r2SCAN meta-GGA predicts that La3Ni4Si4 [Immm, no. 71] has a formation energy of -0.76 eV per atom. r2SCAN meta-GGA predicts that SnNbS2 [P-6m2] has a formation energy of -0.91 eV per atom. r2SCAN+rVV10 predicts that CuAlSiSe4 [I-4, no. 82] has a formation energy of -0.64 eV per atom. r2SCAN meta-GGA predicts that PrRhGe3 [I4mm] has a formation energy of -0.75 eV per atom. r2SCAN meta-GGA predicts that PrZr2F11 [Ibam, no. 72] has a formation energy of -4.17 eV per atom. r2SCAN+rVV10 gives VReO6 [C2, no. 5] a formation energy of -2.01 eV per atom. r2SCAN meta-GGA predicts that Ca3Y2Pd5 [P4/mmm, no. 123] has a formation energy of -0.77 eV per atom. r2SCAN+rVV10 predicts that KLaTe2 [R-3m, no. 166] has a formation energy of -1.75 eV per atom. r2SCAN meta-GGA predicts that Ir3Be2 [I4/mmm, no. 139] has a formation energy of -0.08 eV per atom. r2SCAN+rVV10 predicts that RbGeBr3 [Pc, no. 7] has a formation energy of -1.18 eV per atom. r2SCAN+rVV10 predicts that Li3YI6 [P31m, no. 157] has a formation energy of -1.41 eV per atom. DFT (PBE) gives PaOs3 [Pm-3m, no. 221] a formation energy of -0.13 eV per atom. r2SCAN meta-GGA predicts that B2 MgAg has a formation energy of -0.21 eV per atom. When it is measured, the formation enthalpy is -36.9 kJ/mol (at 273 K, by solution calorimetry). r2SCAN meta-GGA gives rhombohedral YOCl a formation energy of -3.44 eV per atom. When YOCl (P4/nmm) is measured, the formation enthalpy is -3.472 eV/atom (powder, 298 K, solution calorimetry in 4 N HCl). r2SCAN meta-GGA predicts that SrZnH4 [I41/a] has a formation energy of -0.38 eV per atom. r2SCAN+rVV10 predicts that Cs6Pb2O5 [C2/m, no. 12] has a formation energy of -1.37 eV per atom. r2SCAN meta-GGA predicts that NpSn3 [Pm-3m, no. 221] has a formation energy of -0.34 eV per atom. BEEF-vdW gives LaIrGaSn2 [P4/nmm, no. 129] a formation energy of -0.52 eV per atom. r2SCAN meta-GGA predicts that LiTmS2 [P4/mmm, no. 123] has a formation energy of -2.06 eV per atom. r2SCAN+rVV10 predicts that BaLuScTe4 [Pnma] has a formation energy of -1.71 eV per atom. r2SCAN+U gives NaTaMoO6 [Ima2, no. 46] a formation energy of -2.48 eV per atom. r2SCAN meta-GGA gives A15 V3Si [Pm-3n, no. 223] a formation energy of -0.51 eV per atom. As measured, V3Si (Pm-3n) has a formation enthalpy of -36.9 kcal/mol (298 K). r2SCAN meta-GGA gives UV2Si2C [P4/mmm, no. 123] a formation energy of -0.61 eV per atom. vdW-DF-cx gives Hf2Br7 [P-1] (no spin) a formation energy of -1.34 eV per atom. HSE06+D3 gives PbCl2 [P-3m1, no. 164] a formation energy of -1.24 eV per atom. In experiments on PbCl2 (C23, Pnma), the formation enthalpy is -359.1 kJ/mol, or -1.241 eV/atom (298 K). BEEF-vdW gives RhSnTe2 [R-3m, no. 166] a formation energy of -0.16 eV per atom. r2SCAN+rVV10 gives Sc3Hf5Sb4 [Amm2] a formation energy of -0.69 eV per atom. r2SCAN+U predicts that wurtzite CoO [P63mc] has a formation energy of -1.23 eV per atom. In experiments on CoO (cubic, Fm-3m), the formation enthalpy is -239.3 kJ/mol (298 K). r2SCAN+rVV10 gives delafossite LaCuO2 a formation energy of -2.52 eV per atom. r2SCAN meta-GGA predicts that UGeTe [P2_1/m, no. 11] has a formation energy of -0.73 eV per atom. r2SCAN+D4 gives TiNI [R-3m, no. 166] a formation energy of -1.28 eV per atom. r2SCAN meta-GGA predicts that ferroelastic Pb3(PO4)2 has a formation energy of -2.06 eV per atom. Measurements on it find a formation enthalpy of -2594 kJ/mol (298.15 K).